formula; space group; system; functional; remark; result; measured
FrLuTe2; P63/mmc; -; r²SCAN; without LO-TO splitting; highest phonon wavenumber at q = 0 (without LO–TO splitting) 154 cm⁻¹; -
orthorhombic CaHN; Pnma, No. 62; -; PET-MAD-S 1.6 (machine-learned potential); -; ΔHf -0.92 eV per atom; -
hexagonal RhRu5; P-62m, No. 189; -; r²SCAN; -; "mass density 12.46 g/cm³; average nearest-neighbor distance 2.644 angstrom; lattice parameter a 4.682 angstrom; lattice parameter c 4.271 angstrom; average of the 12 shortest interatomic distances from the Rh site 2.677 angstrom"; -
trigonal ZrLiNaF6; P312, No. 149; -; r²SCAN; doubtful; electron effective mass 6.42 m0; -
In2ZrTi; P4mm; -; rev-vdW-DF2; -; ΔHf -0.05 eV per atom; -
orthorhombic In3TlFr2Cl6; Amm2, No. 38; -; optB88-vdW; doubtful: it includes the strain energy of another functional's geometry; ΔE_mix vs. I4/mmm FrTl2Cl3 and I4/mmm FrIn2Cl3 -1.876 meV atom⁻¹; -
BeCd2ZnTe4; R3m; +3% biaxial strain in the (0001) plane; PBEsol; -; "strain energy 12.78 meV atom⁻¹; average in-plane normal stress (+ tensile, − compressive) 2.241 GPa"; -
monoclinic LuY3Sb2Te2; Cm, No. 8; -; r²SCAN+D3(BJ)-ATM; -; "electronic density of states near the Fermi level (within about 0.4 eV) 0.390 states/eV per atom; ΔE_mix vs. R-3m Y2SbTe and R-3m Lu2SbTe 0.148 meV atom⁻¹"; -
Mg6Ga3Si2Ge; C2; -1.6% biaxial strain in the (001) plane; r²SCAN; -; lowest zone-center optical phonon frequency (negative if imaginary) 84.64 cm⁻¹; -
triclinic strontium hafnium selenide; P-1, No. 2; -; HSE06; -; lowest zone-center optical phonon frequency (negative if imaginary) 30.76 cm⁻¹; -
trirutile-type magnesium tantalate; -; -; MACE-MPA-0+D3(BJ) (machine-learned potential); -; cell volume per atom 11.6 Å3/atom; volume 11.38 Å³/atom (diffraction)
orthorhombic Co2WTa3; Fmm2, No. 42; -; MACE-MPA-0 (machine-learned potential); -; lowest zone-center optical phonon frequency (negative if imaginary) 85.72 cm⁻¹; -
trigonal SnMo2S6; P-3m1, No. 164; -; rVV10; -; cell volume per atom 20.1 Å3/atom; -
rhombohedral Cu2NiBa; R3m, No. 160; -; HSE06; -; "electronic density of states near the Fermi level (within about 0.2 eV) 0.401 states/eV per atom; mean Fermi velocity ⟨vF⟩ 6.345 10⁵ m/s; G_Hill 20.66 GPa; E_VRH 54.90 GPa; single-crystal elastic constant C11 116.2 GPa; single-crystal elastic constant C12 46.29 GPa"; -
tetragonal AlCaSb; I4/mmm, No. 139; lattice fixed to that of CaMgSb; LAK; -; electronic density of states near the Fermi level (within about 0.2 eV) 0.488 states/eV per atom; -
CuIn3P2S2; P-4m2; -; PBEsol; -; "lowest zone-center optical phonon frequency (negative if imaginary) 52.19 cm⁻¹; directionally averaged lattice thermal conductivity κL at 300 K 10.23 W/(m·K); phonon thermal conductivity perpendicular to the c-axis at 300 K 11.31 W/(m·K); c-axis component of the lattice thermal conductivity tensor at 300 K 8.058 W/(m·K); direction-averaged lattice contribution to the thermal conductivity at 300 K with every element isotopically pure 10.28 W/(m·K)"; -